AuCd (P31m): theory against experiment

Density. Calculations give 13.66 g/cm³ with DFT-r2SCAN. In the lab it is 14.02 g/cm³ (trigonal, 298 K, X-ray density, X-ray diffraction).

Volume. Calculations give 18.81 Å³/atom with DFT-r2SCAN. Measurements give 18.32 Å³/atom (diffraction).